Calculations on Ga3Te4 (C2/m) with PET-OMat-S (machine-learned potential) yield a volume of 31 Å3/atom.

With GGA-PBEsol, we obtain for PdMn (P4/mmm) (+1% biaxial strain in the (001) plane) (remark: not the ground state) an a of 2.939 Å, a volumetric mass density of 9.268 g/cm³, a mean nearest-neighbour distance of 2.668 Å, a shortest Pd nearest-neighbour distance of 2.668 Å, a maximum distance from Pd to its first-shell neighbors of 2.939 Å and a perpendicular strain ε⊥ along the (001) normal of -1.548 %. In experiments on unstrained PdMn (P4/mmm), a = 2.877, c = 3.585 Å (diffraction).

Calculations on L10 NiPt (P4/mmm) (+4.5% shear strain between [001] and [100]) with r²SCAN+SOC yield a magnetic moment per atom of 0.6 μ_B/atom. When unstrained NiPt (disordered, Fm-3m) is measured, the saturation moment per atom is 0.25 μB (disordered, vibrating sample magnetometer).

Calculations on InCr2Hf (P4/mmm) with r²SCAN (remark: not the ground state) yield a bulk elastic modulus of 109 GPa.

With GGA-PBEsol, we obtain for SnPt2Mn (Fm-3m) an E_form of -0.3 eV/atom.

Calculations on IrCoTa (Pmm2) with MACE-MPA-0 (machine-learned potential) yield a bulk elastic modulus of 276 GPa.

Calculations on AlMo4W2Ti (R3m) (R3m order with 50% unlike pairs) with EAM (force field) yield a configurational energy relative to the ordered R-3m structure containing 100% unlike pairs of -63.75 meV per atom.

Calculations on TlMoF6 (R-3) with MS-B86bl yield a calculated band gap of 0.0 eV.

Calculations on ilmenite-type lithium niobate (+1.8% shear strain between [1-100] and [0001]) with PBEsol+DMFT yield a largest lasting magnetic moment of any d shell in the paramagnetic regime of 0.038 μB and an instantaneous d-shell moment (maximum over sites) of 1.365 μB.

With HLE17, we obtain for Zn2Ni2NbTi (P-3m1) (-0.75% biaxial strain in the (0001) plane) a DOS within ~0.2 eV of EF of 0.647 states/eV per atom.

Calculations on Cd5TiSc4 (P4/mmm) (-0.5% biaxial strain in the (110) plane) with GGA-PBEsol yield a magnetic moment per atom of 0.1 μ_B/atom.

With r²SCAN, we obtain for D019 Fe3Ge (P63/mmc) (+1.2% uniaxial strain along [0001]) a DOS within ~0.2 eV of EF of 0.539 states/eV per atom, a spin polarization near EF of -25.20 %, a maximum site-projected spin moment of 2.642 μB, a strain energy of 1.427 meV per atom and an applied uniaxial stress (σ > 0 for tension) of 3.040 GPa. Experiment gives unstrained Fe3Ge (hexagonal kagome, Mn3Sn type, P63/mmc) an ordered moment of 2 μB (for Fe).

With PET-OMat-S (machine-learned potential), we obtain for MnPt7Si2 (I4/mmm) an elastic stiffness coefficient c44 of 72.00 GPa, a polycrystalline Poisson's ratio ν (Hill average) of 0.334, a longitudinal wave speed cL in a polycrystal of 4.343 km s⁻¹, a speed of sound (shear waves, polycrystal) of 2.168 km s⁻¹ and a Debye temperature from elastic constants of 290.1 K.

Calculations on C5H4Br2OS2 (C2/c) (at 3 GPa) with DSH yield a calculated band gap of 4.0 eV.

Calculations on W5AlTa4 (P4/mmm) (+1.2% biaxial strain in the (100) plane) with r²SCAN yield a volume of 17 Å3/atom.

With LDA, we obtain for IrFeCaGe2 (I-4m2) a DOS within ~0.2 eV of EF of 0.703 states/eV per atom, a spin polarization near EF of -29.18 %, an isotropic shear modulus μ (Hill approximation) of 59.66 GPa, a Hill Young's modulus EH of 154.9 GPa, an elastic stiffness coefficient c11 of 204.7 GPa and an elastic stiffness coefficient c12 of 80.64 GPa.

Calculations on TiNb4 (C2/m) (+1.6% uniaxial strain along [100]) with LDA yield a calculated band gap of 0.0 eV.

With r²SCAN, we obtain for CuBC4N4 (P-43m) an electron effective mass m* of 2.58 m0.

With LAK, we obtain for AlRe (Pm-3m) a DOS within ~0.2 eV of EF of 1.021 states/eV per atom and an average Fermi velocity of 5.690 10⁵ m/s.

Calculations on Ti5C4 (I4/m) with GFN1-xTB (tight binding) yield a volume of 11 Å3/atom.

Calculations on K3SF (Pm-3m) with GGA-PBEsol yield a calculated band gap of 2.4 eV.

Calculations on Ni2Rh5 (I4/mmm) (at 2 GPa) with GGA-PBEsol (remark: doubtful) yield a magnetic moment per atom of 0.1 μ_B/atom.

With HSE, we obtain for molybdenum diarsenide (MoAs2) (Cmc21) (+2% biaxial strain in the (001) plane, other dimensions held) a DOS within ~0.2 eV of EF of 0.103 states/eV per atom.

Calculations on hexagonal niobium diboride (+3% shear strain between [11-20] and [0001]) with AM05 yield a power reflection coefficient at 589 nm of 70.69 %, a refractive index n (λ = 589 nm) of 2.026, an imaginary part of the refractive index at 589 nm of 4.301, a refractive index n (λ = 193 nm) of 2.461 and an imaginary part of the refractive index at 193 nm of 2.210.

With GGA-PBEsol, we obtain for hcp ruthenium a volume of 13 Å3/atom. Measurements on Ru (P63/mmc) find a volume of 13.57 Å³/atom (diffraction).

Calculations on GaNb2 (I4/mmm) (on the lattice of Nb2Sn) with r²SCAN yield a DOS within ~0.2 eV of EF of 1.023 states/eV per atom, an average Fermi velocity of 2.539 10⁵ m/s, a polycrystalline Poisson's ratio ν (Hill average) of 0.309, a longitudinal wave speed cL in a polycrystal of 4.602 km s⁻¹, a speed of sound (shear waves, polycrystal) of 2.420 km s⁻¹ and a Debye temperature from elastic constants of 301.3 K.

Calculations on RhTa (P4/mmm) with GGA-PBEsol yield a DOS within ~0.2 eV of EF of 0.736 states/eV per atom, an average Fermi velocity of 6.374 10⁵ m/s, an isotropic shear modulus μ (Hill approximation) of 93.34 GPa, a Hill Young's modulus EH of 250.1 GPa, an elastic stiffness coefficient c11 of 423.1 GPa and an elastic stiffness coefficient c12 of 150.1 GPa.

With r²SCAN, we obtain for full-Heusler AlCo2Mn (+1.5% biaxial strain in the (001) plane) a calculated band gap of 0.0 eV.

With WC, we obtain for Y4CoCuS2 (Amm2) (+3% biaxial strain in the (001) plane) a DOS within ~0.2 eV of EF of 0.621 states/eV per atom, a strain energy of 20.52 meV per atom and an average of the two in-plane principal stresses (tension taken as positive) of 4.966 GPa.

Calculations on Zn4HgS3Se2 (I-4m2) with Stillinger-Weber (force field) yield an elastic stiffness coefficient c44 of 27.19 GPa, a polycrystalline Poisson's ratio ν (Hill average) of 0.352, a longitudinal wave speed cL in a polycrystal of 4.400 km s⁻¹, a speed of sound (shear waves, polycrystal) of 2.104 km s⁻¹ and a Debye temperature from elastic constants of 251.6 K.

Calculations on PtBa (P63/mmc) with GGA-PBEsol yield a calculated band gap of 0.0 eV.

With HSE, we obtain for Cu3SrGe4O12 (Im-3) (-1% biaxial strain in the (001) plane) a maximum site-projected spin moment of 0.737 μB, a strain energy of 3.036 meV per atom and an average of the two in-plane principal stresses (tension taken as positive) of -4.853 GPa.